Computed values

| compound | space group | observed | functional | remark | result |
|---|---|---|---|---|---|
| I | I4_1/amd | I (Cmce): volume 41.15 Å³/atom (100 K, diffraction) | PBE | - | cell volume per atom 44.4 Å3/atom |
| Ca2MoO6Zn | R3 | - | r2SCAN | - | magnetic moment 0.00 μB per atom |
| Ag3F6Ni | P2_1/c | - | r2SCAN+U | - | maximum local magnetic moment 1.74 μB; μ_0M_s 0.00 T; E(lowest non-FM order) − E(FM) -29 meV per magnetic atom |
| AlO6Ti2Tl | C2/m | - | r2SCAN+rVV10 | - | modulus of rigidity (G) 40.1 GPa; Young's modulus (Y) 103 GPa |
| TaRh6B3 | P63mc | - | r2SCAN | - | density ρ 11.50 g/cm3; E_coh 6.39 eV atom⁻¹; density of states at the Fermi level 0.549 per eV per atom |
| BF3 | P3_121 | BF3 (phase not stated): density 1.87 g/cm³ (143 K, solid, relative density) | r2SCAN+D4 | - | density ρ 2.20 g/cm3 |
| CrO5Ti2 | Cmcm | - | PBE | - | formation energy -2.64 eV atom⁻¹ |
| FeLaO4 | Cmc2_1 | - | PBE | - | cell volume per atom 12.1 Å3/atom |
| CuTaS3 | Cmcm | - | rev-vdW-DF2 | - | magnetic moment 0.00 μB per atom |
| BrC6Li | P-6m2 | - | r2SCAN+rVV10 | - | formation energy -0.39 eV atom⁻¹ |
| Nb6RhSb | Pm-3 | - | PBE | - | formation energy -0.20 eV atom⁻¹ |
| Br5Cs3Mn | I4/mcm | volume 39.83 Å³/atom (diffraction) | r2SCAN+U+rVV10 | - | cell volume per atom 38.4 Å3/atom |
| La2NiVO6 | P-1 | - | r2SCAN+U | - | formation energy -2.99 eV atom⁻¹ |
| NiHPO4·H2O | Cc | - | r2SCAN+U+rVV10 | - | maximum local magnetic moment 1.72 μB; μ_0M_s 0.00 T; E(lowest non-FM order) − E(FM) -5 meV per magnetic atom |
| CsLuS2 | P6_3/mmc | - | r2SCAN | - | modulus of rigidity (G) 29 GPa; Young's modulus (Y) 73 GPa |
| AuMn3N | Pm-3m | - | r2SCAN | - | modulus of rigidity (G) 91 GPa; Young's modulus (Y) 229 GPa |
| Ba2SrTl | I4/m | - | r2SCAN+rVV10 | - | cell volume per atom 45.0 Å3/atom |
| N2NaV | I-42d | - | r2SCAN | - | formation energy -0.90 eV atom⁻¹ |
| Cu3K3P2 | R-3m | - | HSE06 | - | theoretical smallest valence-to-conduction band separation at the same k-point 2.09 eV |
| AgBi2Cs4Fr | R-3m | - | r2SCAN+rVV10 | - | magnetic moment 0.00 μB per atom |
| PbSr3Te4 | Pm-3m | - | DD-r2SCANH with spin-orbit coupling | - | minimum direct energy gap less the fundamental gap with the dielectric-dependent hybrid DD-r²SCANH 0.02 eV |
| anti-NiAs-type NNb | - | volume 10.55 Å³/atom (diffraction) | r2SCAN, at 300 K with vibrations | - | phonon-corrected volume V at room temperature from the r2SCAN meta-GGA 10.74 Å3/atom |
| CrF7Mo | C2/c | - | r2SCAN+U | - | magnetic moment 0.00 μB per atom |
| alpha-LiGaO2 | R-3m | LiGaO2 (orthorhombic, Pna21): band gap 5.6 eV | G0W0 with the Bethe-Salpeter equation (from r2SCAN) | estimated for the indirect exciton, with the direct one at 6.65 eV | theoretical optical gap E_opt from G_0W_0 plus the Bethe-Salpeter equation 6.43 eV |
| F6GeKLi | P312 | - | HSE06 | - | theoretical band gap 8.86 eV |
| Hf3Ni3Sb4 | I-43d | - | r2SCAN+rVV10 | - | formation energy -0.63 eV atom⁻¹ |
| SbSeI | Pnma | band gap 1.7 eV (single crystal, indirect) | HSE06 | - | theoretical band gap 1.92 eV |
| La2NbReN6 | Pc | - | HSE06 | - | theoretical band gap 1.64 eV |
| F8GeTh | Cm | - | r2SCAN+rVV10 | - | magnetic moment 0.00 μB per atom |
| Cs3S4Sb | I-43m | - | r2SCAN | - | theoretical band gap 2.69 eV |
| Cs4P4S6Si5 | I-4 | - | HSE06 | - | theoretical band gap 2.46 eV |
| NiAs-type TiAs | P63/mmc | - | PBE | - | cell volume per atom 17.8 Å3/atom |